PBEsol run on MgZn5O6 (space group R3), +3% biaxial strain in the (10-10) plane finished: volume = 12.2 Å³ per atom
PET-OMat-S (machine-learned potential) run on NiFeTiO5 (space group No. 38) finished: volume = 11.4 Å³ per atom
PBE+U run on YV3B4O12 (space group No. 155) finished: volume = 10.4 Å³ per atom
MACE-MPA-0+D3(BJ) (machine-learned potential) run on CdMgSSe (space group R3m) finished: volume = 25.7 Å³ per atom
PBEsol run on AuPb4 (space group No. 68), started as Ccce finished: volume = 28.2 Å³ per atom
PBE run on ordered Mg0.5Zn0.5O (space group No. 166), +2.4% uniaxial strain along [0001] finished: volume = 10.0 Å³ per atom
MACE-MPA-0 (machine-learned potential) run on TiV (space group No. 187) finished: volume = 15.5 Å³ per atom
GFN1-xTB (tight binding) run on NbW2MoS8 (space group No. 156), -0.5% biaxial strain in the (0001) plane (remark: doubtful: it relaxed to a cell whose proportions differ from the given one's by over 8%) finished: volume = 16.9 Å³ per atom
PBE+D3(BJ) run on CdI2-type platinum diselenide, at 2 GPa finished: volume = 19.2 Å³ per atom [lab value: PtSe2 (P-3m1) at ambient pressure: volume = 20.18 Å³/atom (diffraction)]
PBE run on NaLiTaNbO6 (space group R3), +2.4% biaxial strain in the (0001) plane finished: volume = 12.1 Å³ per atom
GFN1-xTB (tight binding) run on ordered Sn0.5Ge0.5 (space group No. 194) finished: volume = 21.4 Å³ per atom
PBE+D3 run on Li3Au (space group No. 225) finished: volume = 14.1 Å³ per atom [lab value: volume = 15.64 Å³/atom (diffraction)]
PW91 run on rock-salt barium selenide, at 2 GPa finished: volume = 35.2 Å³ per atom [lab value: BaSe (Fm-3m) at ambient pressure: volume = 35.94 Å³/atom (diffraction)]
WC run on Pd5NiGe3 (space group No. 38) finished: volume = 14.5 Å³ per atom
LDA run on ω-tantalum finished: volume = 17.6 Å³ per atom [lab value: Ta (P-421m): volume = 18.44 Å³/atom (295 K, diffraction)]
r²SCAN run on InGaN2 (space group Cm) finished: volume = 13.4 Å³ per atom